MgSnO3 (R3c) was studied in DD-RSH-CAM with spin-orbit coupling, where its calculated VBM–CBM gap equals 5.56 eV. Measurements on MgSnO3 (phase not stated) find an optical gap of 3.38 eV (film, direct allowed, spray-deposited from 1:1 Mg:Sn solution, annealed at 500 C, Tauc plot). Within HSE06 with spin-orbit coupling, tetragonal Cu2MgSiTe4 (I-42m) is found to have a calculated VBM–CBM gap of 1.35 eV. Sc4GeSe2 (Cmcm) was studied in r2SCAN meta-GGA, where its calculated VBM–CBM gap equals 0.00 eV. Within HSEsol, Li2GeTe3 (Cmc21) is found to have a calculated VBM–CBM gap of 1.45 eV. Cu2GeTeS2 (Cc) was studied in HSE06 hybrid DFT, where its calculated VBM–CBM gap equals 0.51 eV. Within HSEsol, tetragonal ordered Mg0.5Cd0.5Se (P-4m2) is found to have a calculated VBM–CBM gap of 2.40 eV. GaS (R-3m) was studied in HSE06+D3, where its calculated VBM–CBM gap equals 2.24 eV. Measurements on GaS (3-layer polytype, R-3m) find a band gap of 2.55 eV (film, room-temperature photoluminescence). orthorhombic Lu-Hg-Pb compound LuHgPb (Cmmm) was studied in r2SCAN meta-GGA, where its calculated VBM–CBM gap equals 0.00 eV. Within r2SCAN meta-GGA, monoclinic chromium sulfide (Cr5S8) (C2/m) is found to have a calculated VBM–CBM gap of 0.00 eV. Within HSE06 hybrid DFT, triclinic sodium lead oxide (Na4PbO4) (P-1) is found to have a calculated VBM–CBM gap of 2.82 eV. Within HSE06 hybrid DFT, orthorhombic potassium palladium oxide (K2PdO2) (Immm) is found to have a calculated VBM–CBM gap of 3.31 eV. Within HSE06 hybrid DFT, Y2FeCrO6 (P21/c) is found to have a calculated VBM–CBM gap of 3.05 eV. monoclinic ordered CdSnAs0.5P1.5 (C2) was studied in an optimally tuned hybrid with spin-orbit coupling, where its calculated VBM–CBM gap equals 0.87 eV. Within HSE06 hybrid DFT, monoclinic Dy2O3 (C2/m) (remark: 4f levels left out) is found to have a calculated VBM–CBM gap of 5.58 eV. Experimentally, Dy2O3 (Ia-3) has a band gap of 5.0 eV. Within HSE06 hybrid DFT, Y7Ru2Te2 (Imm2) is found to have a calculated VBM–CBM gap of 0.00 eV. rhombohedral ordered PbZr0.5Ti0.5O3 (R3) was studied in HSE06 hybrid DFT, where its calculated VBM–CBM gap equals 3.87 eV.